PBEsol+D3(BJ) predicts that CdZnTe2 in R3m, #160 (applied [1-100]–[0001] shear of +6.75%) has a strain energy of 6.335 meV atom⁻¹ and a tangential stress of 0.992 GPa. Measurements on PbCl2 (Pnma) find a volume of 25.91 Å³/atom (diffraction). PET-OMat-S (machine-learned potential) predicts that PbCl2 in Fm-3m, #225 has a V/N of 29.4 Å3/atom. vdW-DF-cx gives LaIrH6 in R-3m, #166 ((11-20) biaxial strain, ε = +1.2%) a strain energy of 1.296 meV atom⁻¹ and a mean in-plane stress (negative in compression) of 1.849 GPa. PBEsol predicts that W4Rh in R-3m, #166 (in the unit cell of Nb4Rh) (remark: doubtful) has a resistivity ρ at 300 K of 88.6 μΩ cm. Measurements on MgGeO3 (Pbca) find a static permittivity of 6.8 (polycrystal, microwave dielectric measurement). PBEsol predicts that post-perovskite MgGeO3 has a low-frequency dielectric constant of 20.7. HISS predicts that Mg3ZnS3Te in Pm, #6 has a V/N of 24.1 Å3/atom. HSE12 predicts that CaFe2Si2 in I4/mmm, #139 (under uniaxial strain of +1% in the [100] direction) (remark: doubtful) has a strain energy of 0.675 meV atom⁻¹ and an applied uniaxial stress (σ > 0 for tension) of 1.325 GPa. r2SCAN gives HfNi4Pt in F-43m, #216 (remark: without LO-TO splitting) a highest-frequency Γ mode without LO–TO splitting of 387 cm-1. r2SCAN gives Pd2AgAl in P4/mmm a mass per unit volume of 9.588 g/cc, a mean nearest-neighbour distance of 2.647 angstrom, an a-axis length of 2.917 angstrom, a lattice parameter c of 7.079 angstrom and a mean bond length between the Ag site and its 12 nearest neighbours of 2.890 angstrom. HISS predicts that ZnCdSn3O8 in Cm, #8 has a theoretical band gap of 4.18 eV. rMS-RPBEl predicts that NbGaF6 in P312 (+1.6% biaxial strain in the (0001) plane) has a V/N of 21.6 Å3/atom. In the lab, Si0.4Ge0.6 (alloy, amorphous) shows an optical gap of 1.41 eV (film, hydrogenated alloy). HSE06 predicts that Ge3Si2 in I41/amd, #141 has a theoretical band gap of 0.94 eV. HSE06 predicts that Ag3PS4 in P-43m, #215 has a minimum optical phonon frequency ω_min at the Γ point (imaginary modes negative) of 18.78 cm-1. vdW-DF-cx gives La5LiS8 in I-4, #82 (remark: doubtful: it includes the strain energy of another functional's geometry) a heat of formation of -2.28 eV atom⁻¹. PBEsol+DMFT predicts that V2Te in P4/nmm, #129 has a largest local d moment surviving at long times in the paramagnet of 0.335 μ_B, a largest instantaneous d-shell magnetic moment of 1.948 μ_B and a quasiparticle mass enhancement factor m*/mb of 1.321. PBEsol gives TiCu3 in P63/mmc, #194 a minimum optical phonon frequency ω_min at the Γ point (imaginary modes negative) of 60.10 cm-1, a phonon-induced electrical resistivity parallel to the basal plane at 300 K of 35.26 μΩ cm, a c-axis electron-phonon resistivity at 300 K of 53.28 μΩ cm, a λe-ph of 0.501 and an electron mean free path λ (300 K) of 2.666 nm. r2SCAN predicts that FeAuF6 in R-3, #148 (under biaxial strain of +1.6% in the (10-10) plane, other dimensions fixed) has a magnetization M of 0.38 μB/atom. HSE06+D3 gives HgF in I4/mmm, #139 (at 2 gigapascals) a theoretical minimum direct band gap of 3.593 eV. PET-OMAD-S (machine-learned potential) gives CsNa2Bi in Pmmn, #59 (at 1.5 gigapascals) (remark: doubtful: the result may have an error that comes from the set-up or the analysis; without LO-TO splitting) a highest-frequency Γ mode without LO–TO splitting of 139 cm-1. SevenNet-l3i5 (machine-learned potential) predicts that GaS in Pnnm (+2% uniaxial strain along [100], other dimensions held) has a strain energy of 0.874 meV atom⁻¹ and an applied uniaxial stress (σ > 0 for tension) of 0.567 GPa. mBEEF gives Ti2Ge in Fmmm a theoretical band gap of 0.00 eV. HSE06 gives PtRu3 in Pm-3m, #221 (in the unit cell of PtCu3) an average DOS within approximately ±0.2 eV of the Fermi level of 0.659 states/eV per atom and a mean Fermi velocity ⟨vF⟩ of 8.408 10⁵ m/s. PET-MAD-S 1.6 (machine-learned potential) predicts that BaCu3In in I4mm (remark: without LO-TO splitting) has a highest-frequency Γ mode without LO–TO splitting of 168 cm-1. B3PW91 gives CdHg3ZnSe5 in Imm2 a theoretical band gap of 0.74 eV. mBEEF predicts that NaAsTe2 in R-3m, #166 has a theoretical band gap of 0.93 eV. HSE06 gives Ca3Ir2Au in P4/mmm a theoretical band gap of 0.00 eV. HSE06 predicts that Nb2Ga in P-62m (on the lattice of Nb2Si) has a theoretical band gap of 0.00 eV. PET-OMat-S (machine-learned potential) gives PdIn3 in Cmcm, #63 (remark: without LO-TO splitting) a highest-frequency Γ mode without LO–TO splitting of 187 cm-1. r2SCAN gives Mg2GeZn2O5 in R3m, #160 a V/N of 12.6 Å3/atom. HSE06 gives LaCu2Ga in R-3m, #166 an elastic tensor component C13 of 52.00 GPa, an elastic tensor component C33 of 83.02 GPa, an elastic tensor component C44 of 21.91 GPa, a Poisson's ratio (Voigt–Reuss–Hill average) of 0.318, a polycrystalline P-wave velocity of 4.003 km/s and a polycrystalline shear wave velocity of 2.068 km/s. r²SCAN+SOC gives BeHg3TeS3 in R3m a V/N of 24.6 Å3/atom. r2SCAN gives cristobalite-type PNO in I212121, #24 ((010) biaxial strain, ε = -1%) a minimum optical phonon frequency ω_min at the Γ point (imaginary modes negative) of 237.0 cm-1, a mean phonon thermal conductivity κph at a temperature of 300 K of 60.05 W/(m K) and a mean κ_lat of the monoisotopic crystal at T = 300 K of 60.12 W/(m K).